Li$_{2}$MgSiGe$_{2}$ (space group R3m, no. 160) by PET-OMat-S (machine-learned potential) → enthalpy of formation -0.1 eV/atom
CdHg4ZnS6 (space group Cm) by rVV10 (remark: doubtful: it includes the strain energy of another functional's geometry) → enthalpy of formation -0.3 eV/atom
ordered In$_{0.5}$Ga$_{0.25}$Al$_{0.25}$P (space group Cm, no. 8) by PET-OMat-S (machine-learned potential) → enthalpy of formation -0.4 eV/atom
Dy$_{2}$Ni$_{21}$B$_{6}$ (space group Fm$\bar{3}$m, no. 225) by DFT-PBE → enthalpy of formation -0.3 eV/atom
ordered CdSe$_{0.25}$S$_{0.25}$Te$_{0.5}$ (space group Pm, no. 6) by DFT-r2SCAN → enthalpy of formation -0.6 eV/atom
ordered NiGe$_{0.25}$Si$_{0.75}$ (space group R3, no. 146) by DFT-PBEsol → enthalpy of formation -0.4 eV/atom
Pb$_{2}$SnTiO$_{6}$ (space group P4/mmm, no. 123) by DFT-r2SCAN (remark: doubtful: it includes the strain energy of another functional's geometry) → enthalpy of formation -2.1 eV/atom
Ni$_{2}$CuSn (space group F$\bar{4}$3m, no. 216) by PET-OMat-S (machine-learned potential) → enthalpy of formation -0.1 eV/atom
ordered Sn$_{0.5}$Si$_{0.5}$O$_{2}$ (space group Cmmm, no. 65) by DFT-PBE → enthalpy of formation -1.9 eV/atom
NbMoSe$_{4}$ (space group P$\bar{6}$m2, no. 187) by r2SCAN+rVV10 (remark: doubtful: it includes the strain energy of another functional's geometry) → enthalpy of formation -0.8 eV/atom
cubic PbZrO$_{3}$, Pmmm initial structure by DFT-PBEsol (remark: doubtful: it includes the strain energy of another functional's geometry) → enthalpy of formation -2.5 eV/atom
Pt$_{3}$SSe$_{5}$ (space group P3m1, no. 156) by MACE-MPA-0 (machine-learned potential) (remark: doubtful: it includes the strain energy of another functional's geometry) → enthalpy of formation -0.3 eV/atom
Mg$_{3}$In$_{2}$GeO$_{8}$ (space group Cm, no. 8) by DFT (LDA) (remark: doubtful: it includes the strain energy of another functional's geometry) → enthalpy of formation -2.3 eV/atom
TaPtSe$_{4}$ (space group P2/m, no. 10) by PET-MAD-S 1.6 (machine-learned potential) (remark: doubtful: it includes the strain energy of another functional's geometry) → enthalpy of formation -0.6 eV/atom
IrAgCuAl9 (space group P4mm) by PBEsol+SOC (remark: doubtful: it includes the strain energy of another functional's geometry) → enthalpy of formation -0.2 eV/atom
Pt$_{3}$Ga$_{2}$Sb$_{2}$ (space group C2/m, no. 12) by PET-OMat-S (machine-learned potential) → enthalpy of formation -0.5 eV/atom
B1 LiH by PBE+D3(BJ) → enthalpy of formation -0.5 eV/atom; vs observed: formation enthalpy -90.54 kJ/mol (298.15 K)
cubic double perovskite ScPb$_{2}$TaO$_{6}$ by DFT (LDA) → enthalpy of formation -2.7 eV/atom
ordered HgSe$_{0.5}$Te$_{0.5}$ (space group P3m1, no. 156) by DFT (LDA) → enthalpy of formation -0.2 eV/atom
Pb$_{2}$ZnSeTe$_{2}$ (space group P3m1, no. 156) by DFT-PBE (remark: doubtful: it includes the strain energy of another functional's geometry) → enthalpy of formation -0.3 eV/atom
PbGe$_{2}$Te$_{2}$Se (space group P1, no. 1) by r2SCAN+rVV10 (remark: doubtful: it includes the strain energy of another functional's geometry) → enthalpy of formation -0.2 eV/atom
Sn$_{3}$ZnSeTe$_{3}$ (space group R3m, no. 160) by PET-MAD-S 1.6 (machine-learned potential) → enthalpy of formation -0.3 eV/atom
ordered Hf$_{0.5}$Ti$_{0.5}$VO$_{4}$ (space group Imm2, no. 44) by DFT-PBE (remark: doubtful: it includes the strain energy of another functional's geometry) → enthalpy of formation -2.8 eV/atom
BaAl2HfO6 (space group Imm2) by DFT-PBEsol (remark: doubtful: it includes the strain energy of another functional's geometry) → enthalpy of formation -3.0 eV/atom
LuPO$_{4}$ (space group P6$_{2}$22, no. 180) by DFT-PBE (remark: doubtful: it includes the strain energy of another functional's geometry) → enthalpy of formation -2.9 eV/atom; vs observed: LuPO4 (I41/amd): formation enthalpy -1956 kJ/mol (powder, 298.15 K, oxide-melt solution calorimetry)
VWSi$_{2}$ (space group Pmmm, no. 47) by DFT-PBE → enthalpy of formation -0.1 eV/atom
Ni$_{3}$Fe (space group Pmmn, no. 59) by DFT-r2SCAN (remark: doubtful: it includes the strain energy of another functional's geometry) → enthalpy of formation -0.1 eV/atom
MgCd$_{2}$SnO$_{4}$ (space group Amm2, no. 38) by PBEsol+D3 (remark: doubtful: it includes the strain energy of another functional's geometry) → enthalpy of formation -1.4 eV/atom
ZnPb2SnO5 (space group P3m1) by rev-vdW-DF2 → enthalpy of formation -1.2 eV/atom
ordered In$_{0.4}$Ga$_{0.6}$P$_{0.8}$As$_{0.2}$ (space group Imm2, no. 44) by revPBE (remark: doubtful: it includes the strain energy of another functional's geometry) → enthalpy of formation -0.3 eV/atom
GaS (space group R$\bar{3}$m, no. 166) by DFT (LDA) → enthalpy of formation -0.7 eV/atom; vs observed: GaS (P63/mmc): formation enthalpy -209.3 kJ/mol, or -1.085 eV/atom (298 K)
TiNb (space group R$\bar{3}$m, no. 166) by DFT-PBEsol → enthalpy of formation 0.2 eV/atom